Mg2AgInSe4 (space group Cm) / WC (remark: doubtful: the gap is so narrow that the bands may be crossed or inverted) / calculated smallest direct gap: 0.127 eV
Ni<sub>2</sub>Sc<sub>2</sub>Ge (space group Immm) / PBEsol (remark: without LO-TO splitting) / highest zone-center phonon frequency: 278 cm-1
GaAl2As3 (space group I-4m2), +2% uniaxial strain along [001] / PBE0 / calculated band gap: 2.7 eV
SnGeSi4 (space group I-4m2), +2.4% shear strain between [110] and [001] / PBE0 / calculated band gap: 1.5 eV
InPOS3 (space group P1) / MS2 / calculated band gap: 2.9 eV
ordered ZnS<sub>0.2</sub>Te<sub>0.8</sub> (space group R3m) / HSE06 / volume: 27 Å³/atom
Ba2CaWO6 (space group I4/m) / r²SCAN / lattice constant a: 5.937 Å / lattice constant c: 8.464 Å / density: 6.619 g/cm³ / mean distance to the nearest neighbour: 2.145 Å / mean distance from Ba to its 12 nearest neighbours: 2.986 Å; vs lab value: a = 5.936, c = 8.393 Å (powder X-ray diffraction)
In2AlNSb2 (space group I-4m2) / rSCAN / volume: 26 Å³/atom
Sn<sub>2</sub>CuSrSi (space group I4mm) / HSE12s / volume: 23 Å³/atom
PdNb<sub>3</sub> (space group Cmmm) / r²SCAN / lattice constant a: 3.420 Å / lattice constant b: 4.415 Å / lattice constant c: 9.057 Å / density: 9.353 g/cm³ / mean distance to the nearest neighbour: 2.772 Å / mean distance from Nb to its 14 nearest neighbours: 3.014 Å
Zn<sub>2</sub>PdHf (space group P4/mmm) / PBEsol (remark: without LO-TO splitting) / highest zone-center phonon frequency: 196 cm-1
ZnCd<sub>2</sub>Se<sub>2</sub>Te (space group I-4m2) / PET-OMat-S (machine-learned potential) / volume: 30 Å³/atom
W<sub>3</sub>Mo<sub>2</sub>V (space group P4/mmm) / PBEsol / elastic constant C33: 510.7 GPa / elastic constant C44: 109.9 GPa / Poisson's ratio (Hill average): 0.305 / longitudinal speed of sound in a polycrystal: 5.637 km/s / transverse speed of sound in a polycrystal: 2.987 km/s / elastic Debye temperature: 402.2 K
NiSi2 (space group Fm-3m) / r²SCAN / lowest optical phonon at the zone centre (negative if imaginary): 318.0 cm⁻¹
inverse Heusler GaNiFe<sub>2</sub> / PBEsol / density of states within about 0.2 eV of the Fermi level: 0.553 states/eV per atom / mean Fermi velocity: 3.643 10⁵ m/s / spin polarisation near the Fermi level: -11.98 % / shear modulus (Hill average): 72.40 GPa / Young's modulus (Hill average): 193.8 GPa / elastic constant C11: 235.2 GPa
L10 MnPt, under uniaxial strain of -0.8% in the [001] direction / HSE06 / net magnetic moment: 0.0 μB/atom
Cu<sub>2</sub>Zr<sub>2</sub>GeSiAs<sub>2</sub> (space group P-4m2) / MN12-SX / density of states within about 0.2 eV of the Fermi level: 0.091 states/eV per atom
ZnSc<sub>2</sub>GeO<sub>6</sub> (space group R3) / PBEsol / elastic Debye temperature: 545.5 K
h-BN (space group P63/mmc), +0.5% uniaxial strain along [11-20] / r2SCAN+rVV10 / lowest optical phonon at the zone centre (negative if imaginary): 54.02 cm⁻¹ / mean lattice thermal conductivity at 300 K: 266.8 W/(m K) / lattice thermal conductivity across the c axis at 300 K: 396.2 W/(m K) / lattice thermal conductivity along the c axis at 300 K: 7.868 W/(m K) / mean lattice thermal conductivity at 300 K with a single isotope of each element: 328.5 W/(m K); vs lab value: unstrained BN (P63/mmc): thermal conductivity 3.3 W/(m K) (along c, 295 K, thermoreflectance); unstrained BN (hexagonal, P63/mmc): thermal conductivity 60 W/(m K) (ceramic), thermal conductivity 400 W/(m K) (in the basal plane, 298 K, bulk, approximate)
Cd7HgSe8 (space group P3m1) / Stillinger-Weber (force field) / elastic constant C44: 26.91 GPa / Poisson's ratio (Hill average): 0.267 / longitudinal speed of sound in a polycrystal: 3.908 km/s / transverse speed of sound in a polycrystal: 2.204 km/s / elastic Debye temperature: 241.2 K
CrAgTe4 (space group P2/m) / PBEsol (remark: not the ground state) / longitudinal speed of sound in a polycrystal: 2.904 km/s / transverse speed of sound in a polycrystal: 1.582 km/s / elastic Debye temperature: 177.1 K
Pt3AuAl8 (space group Pm-3m) / rev-vdW-DF2 / calculated band gap: 0.0 eV
NiRu<sub>2</sub>Mo<sub>3</sub> (space group P-6m2) / PBEsol / elastic constant C33: 498.1 GPa / elastic constant C44: 114.0 GPa / Poisson's ratio (Hill average): 0.327 / longitudinal speed of sound in a polycrystal: 6.269 km/s / transverse speed of sound in a polycrystal: 3.179 km/s / elastic Debye temperature: 441.4 K
Ca2SnF8 (space group C2/m) / RS-DDH / calculated band gap: 10.0 eV